Computed values

Sr₅Mn₅O₁₃ (space group P4/m) (double counting: following, kelvin: 600) was studied in PBEsol+DMFT at 600 K, where its relative spectral weight of the magnetic ions at the poorer edge of that gap equals 52 %.
NaBO₂ (space group P2₁/c) was studied in r2SCAN+rVV10, where its density equals 2.71 g/cc, its energy relative to competing phases equals 38 meV/atom and its cohesive energy of the solid equals 5.71 eV per atom. In experiments on NaBO2 (R-3c), the density is 2464 kg/m³ (298 K).
Sr₂CaRuO₆ (space group Fm3̄m) was studied in PBE, where its site magnetic moment (max.) equals 0.89 μ_B, its magnetisation μ0M equals 0.00 T, its spin polarization ratio at the Fermi energy (absolute value) equals 0.0 % and its magnetic energy difference ΔE = E_other − EFM (lowest-energy other order) equals -3.5 meV per magnetic atom.
Cs₂Ag₂SnTe₄ (space group Ibam) was studied in r2SCAN+rVV10, where its cell volume per atom equals 36.4 Å^3/atom.
ReP (space group P2₁3) was studied in r²SCAN, where its incompressibility equals 204 GPa.
Within r2SCAN+rVV10, Th₂HfTe₆ (space group P3̄1m) is found to have a magnetic moment of 0.00 μB per atom.
Pd₂CoGa (space group I4/mmm) was studied in r²SCAN, where its E_form equals -0.34 eV per atom.
Na3CoGeO5 (space group P21) was studied in r2SCAN+U, where its site magnetic moment (max.) equals 2.77 μ_B, its magnetisation μ0M equals 0.00 T and its magnetic energy difference ΔE = E_other − EFM (lowest-energy other order) equals -133 meV per magnetic atom.
Sc3Al (space group P63/mmc) was studied in PBE, where its cell volume per atom equals 21.8 Å^3/atom.
Within r2SCAN+D3, cubic Sb₂O₃ is found to have a density of 5.63 g/cc and an energy relative to competing phases of -34 meV/atom. When it is measured, the density is 5.58 g/cm³ (senarmontite).
brucite-type Mn(OH)₂ was studied in HSE06, where its calculated bandgap energy equals 3.31 eV.
NbS₃-I was studied in r2SCAN+rVV10, where its E_form equals -0.95 eV per atom.
Y₂Ir₃Ga₃ (space group Im3̄m) (non-spin-polarized) was studied in r²SCAN, where its shear modulus G equals 52 GPa and its modulus of elasticity equals 134 GPa.
K2NiF4-type Ca₂GeO₄ (space group I4/mmm) was studied in the RPA on formation and cohesion (on PBEsol's orbitals), where its RPA cohesive energy equals 5.02 eV per atom and its compound formation energy from RPA total energies equals -2.69 eV per atom.
Cr₃VO₈ (space group Immm) was studied in r²SCAN, where its E_form equals -2.32 eV per atom.
Within r²SCAN, Li₂GaBO₄ (space group I4̄) is found to have a cell volume per atom of 8.9 Å^3/atom.
KLaTcO₄ (space group P4/nmm) was studied in r2SCAN+rVV10, where its E_form equals -2.50 eV per atom.
Lu₆WO₁₂ (space group R3̄) was studied in PBE, where its density equals 9.50 g/cc, its energy relative to competing phases equals -6 meV/atom and its cohesive energy of the solid equals 7.01 eV per atom.
Within r²SCAN, Ti₂Rh₆H (space group Fm3̄m) is found to have a magnetic moment of 0.00 μB per atom.
Within PBE+U, γ-Fe2SiO4 (space group Fd-3m) is found to have a density of 4.66 g/cc. In experiments on it, the density is 4.849 g/cm³ (γ (spinel), 296 K, X-ray diffraction).
Al(OH)₂F·H₂O (space group Cmc2₁) was studied in r2SCAN+rVV10, where its magnetic moment equals 0.00 μB per atom.
Within r2SCAN+rVV10, Li₂CrMoO₄ (space group Pmc2₁) is found to have a cell volume per atom of 8.9 Å^3/atom.
NdOs₂Si₂ (space group I4/mmm) was studied in r²SCAN, where its E_form equals -0.76 eV per atom.
Co₃O₄ (space group P2/m) was studied in r2SCAN+rVV10, where its site magnetic moment (max.) equals 2.47 μ_B, its magnetisation μ0M equals 0.00 T and its magnetic energy difference ΔE = E_other − EFM (lowest-energy other order) equals -22 meV per magnetic atom. As measured, Co3O4 (normal spinel, Fd-3m) has an ordered moment of 3.02 μB (for Co).
MnFeCo4Sn2 (space group P4/mmm) was studied in r²SCAN, where its cell volume per atom equals 13.2 Å^3/atom.
Within r2SCAN+U, Li3VO4 (space group Cmcm) is found to have a magnetic moment of 0.00 μB per atom.
Within r²SCAN, Cs₂CaMgF₆ (space group Fm3̄m) is found to have a density of 4.52 g/cc, an energy relative to competing phases of 9 meV/atom and a cohesive energy of the solid of 4.66 eV per atom.
hexagonal Y₃Si₅ was studied in PBE, where its magnetic moment equals 0.00 μB per atom.
orthorhombic perovskite CaCoO₃ (space group Pnma) was studied in r2SCAN+U, where its site magnetic moment (max.) equals 2.27 μ_B, its magnetisation μ0M equals 0.00 T, its spin polarization ratio at the Fermi energy (absolute value) equals 0.0 % and its magnetic energy difference ΔE = E_other − EFM (lowest-energy other order) equals -19 meV per magnetic atom.
Within HSEsol, Cs₂AgBr₄ (space group Cmmm) (non-spin-polarized) is found to have an E_form of -1.26 eV per atom.
IrTeCl (space group Pmmn) (non-spin-polarized) was studied in r2SCAN+rVV10, where its density equals 8.38 g/cc, its cohesive energy of the solid equals 4.26 eV per atom and its density of states at the Fermi energy equals 0.05 per eV per atom.
Within HSEsol, Cs2PdBr2Cl3 (space group P4/mmm) is found to have an E_form of -1.37 eV per atom.